First-principles data

formula; symmetry; system; method; remark; result; experiment
Al1 Na1 Se2; #122; +0.8% uniaxial deformation along [110]; SCAN+rVV10; -; hole mass (harmonic mean over directions) 0.636 m_e; -
La2 Mg1 O6 Si1; #148; (0001)-plane biaxial strain: -3.6%, cell clamped out of plane; vdW-DF3-opt1; -; computed smallest direct gap 3.807 eV; -
Cl1 Sc1 Se1; #59; at the lattice parameters of ScSCl; B1WC; -; computed band gap 2.13 eV; -
F8 Na3 Ta1; #15; under biaxial strain of +2% in the (100) plane; evGW0@r2SCAN; -; computed band gap 10.02 eV; -
chloranil (C₆Cl₄O₂); -; under biaxial strain of +1.5% in the (001) plane; GAM; -; computed band gap 1.56 eV; -
Ag1 Al1 Co2 Te4; #121; -; LDA; "not the ground state; doubtful"; volume 25.2 Å³ per atom; -
Cd1 Ge1 Rb2 Te4; #121; -; r2SCAN; -; volume 36.3 Å³ per atom; -
As2 Cd1 Ge1; #40; -; MACE-MPA-0 (machine-learned potential); -; "shear modulus (Hill average) 12.36 GPa; Young's modulus (Hill average) 34.11 GPa; Poisson's ratio (Hill average) 0.380; longitudinal speed of sound in a polycrystal 3.519 km/s; transverse speed of sound in a polycrystal 1.550 km/s; elastic Debye temperature 173.6 K"; As2 Cd1 Ge1 (I-42d): shear modulus 29.5 GPa, Young's modulus 76 GPa, Poisson's ratio 0.32, longitudinal speed of sound 3.78 km/s, Debye temperature 241 K (calorimetric, specific heat)
C18H10Cl2O2Te2; P21/c; -; rVV10; -; mean electron effective mass 2.19 electron masses; -
Ga1 In1 N4 Sc2; #6; -; PET-OMat-S (machine-learned potential); -; volume 14.3 Å³ per atom; -
Cr1 O8 Rb1 S2; #147; -; PBEsol+U+SOC; -; net magnetic moment 0.25 μB per atom; saturation moment per atom 0.25 μB (powder, 1.8 K, magnetisation against field)
B1 Ni3 Sr1; #74; -; vdW-DF2; -; density of states within about 0.2 eV of the Fermi level 0.458 states/eV per atom; -
Al1 Rh7; #225; -; AM05; -; density of states within about 0.2 eV of the Fermi level 0.951 states/eV per atom; -
PbSi4; Imm2; -; LDA; doubtful: it includes the strain energy of another functional's geometry; formation energy 0.22 eV per atom; -
C8 Hf1 Si4 Ta1 W2; #8; -; PET-OMAD-S (machine-learned potential); -; formation energy 0.10 eV per atom; -
Mg1 Sc2 Zr1; #123; -; SevenNet-l3i5 (machine-learned potential); doubtful: it relaxed to a cell whose proportions differ from the given one's by over 8%; lowest optical phonon at the zone centre (negative if imaginary) 88.18 cm⁻¹; -
Pb6SSeTe4; Cm; -; PBEsol; doubtful; mean electron effective mass 0.14 electron masses; -
Hg1 S2 Te1 Zn2; #44; -; PBEsol; -; "shear modulus (Hill average) 23.43 GPa; Young's modulus (Hill average) 62.31 GPa; Poisson's ratio (Hill average) 0.330; longitudinal speed of sound in a polycrystal 3.886 km/s; transverse speed of sound in a polycrystal 1.958 km/s; elastic Debye temperature 227.6 K"; -
Hf2 Se4 Te2 Zr1; #156; -; SevenNet-l3i5 (machine-learned potential); doubtful: it includes the strain energy of another functional's geometry; formation energy -1.17 eV per atom; -
Br4 Cr1 Li2; #12; under biaxial strain of -0.8% in the (010) plane; PBEsol; -; volume 22.4 Å³ per atom; -
Bi2 Ga9 Sn1; #123; -; PET-OMat-S (machine-learned potential); "doubtful: it relaxed to a cell whose proportions differ from the given one's by over 8%; without LO-TO splitting"; highest zone-center phonon frequency 113 cm⁻¹; -
C2 N2 Nb3 Ta1; #156; -; RPA@r2SCAN; -; formation energy -0.74 eV per atom; -
Al2 Au5 Ca2; #123; -; rSCAN; -; computed band gap 0.00 eV; -
Fe1 In5; #140; -; PBEsol; without LO-TO splitting; highest zone-center phonon frequency 203 cm⁻¹; -
Ag2 F4 O2 Ru1; #12; -; SOGGA; doubtful: it includes the strain energy of another functional's geometry; formation energy -1.07 eV per atom; -
Cu2 Mo2 O7; #2; -; r2SCAN; doubtful; "mean electronic relative permittivity 10.51; long-wavelength refractive index (mean over directions) 3.242"; -
Co4 Ni3 Ru1; #25; -; AM05; -; computed band gap 0.00 eV; -
kesterite Cu₂ZnSnS₄; -; under biaxial strain of +2.4% in the (110) plane; PET-OMat-S (machine-learned potential); -; "energy relative to the unstrained cell 8.921 meV/atom; mean in-plane stress, positive in tension 2.868 GPa"; -
C1 Se2; #136; -; HSE06+D3; doubtful; hole mass (harmonic mean over directions) 0.950 m_e; -
Ge1 I1 O6 Sc1; #149; -; MS-B86bl; doubtful: the cell's symmetry or starting geometry may have kept it from a lower structure; formation energy -1.18 eV per atom; -
Co1 W5; #65; -; HSE06; doubtful; volume 15.2 Å³ per atom; -
BaBi2S4; Cmcm; on the lattice of SrBi2S4; PBEsol; -; median energy of the optical transitions 3.415 eV; -